crystal, symmetry, system, experiment, theory, average volume per atom [Å^3/atom]
scandium indium antimonide ScInSb2, "P6_3/mmc, #194", -, -, r2SCAN+rVV10, 27.1
copper arsenide Cu3As, "Cmcm, #63", without spin polarization, Cu3As (P-3c1): volume 13.48 Å³/atom (diffraction), r2SCAN+rVV10, 13.1
barium strontium technetium oxide BaSrTc2O6, "P4/mmm, #123", -, -, HSE, 12.6
Ca2LuY2Co5C5, Pmmm, -, -, r²SCAN, 15.4
calcium scandium silicide CaSc2Si2, "Cmce, #64", -, -, r²SCAN, 21.7
scandium indium nitride Sc2InN3, "I4/mmm, #139", -, -, r²SCAN, 11.8
iron boride FeB2, "P6_3/mmc, #194", -, FeB2 (P6/mmm): volume 8.12 Å³/atom (diffraction), r²SCAN, 7.6
AgCu2SbO4, Pm, -, -, r2SCAN+rVV10, 13.2
vanadium chromium silicide V2Cr3Si, "Cmmm, #65", -, -, r²SCAN, 12.7
KZn2Po2, P-1, -, -, r²SCAN, 32.8
Cl7SbZn, "P-1, #2", -, -, r2SCAN+rVV10, 26.3
BeCN2, "Pc, #7", -, -, r²SCAN, 7.2